At the HSE06 level, BeInAlTeSe3 (space group P1) (at 6 GPa) shows a calculated smallest direct gap of 2.403 eV.
According to r2SCAN+rVV10, Sr₃Sc₂O₆ (space group No. 139) (+2.4% (001) biaxial strain) has a calculated smallest direct gap of 3.099 eV.
At the DD-r2SCANH level, palmierite-type barium orthovanadate (-1% (0001) biaxial strain) shows a calculated smallest direct gap of 6.845 eV. Experiment gives unstrained Ba3V2O8 (R-3m) a band gap of 3.8 eV (powder, diffuse reflectance).
According to AK13, AgAu₂TeSe₃I (space group No. 8) has a calculated smallest direct gap of 1.095 eV.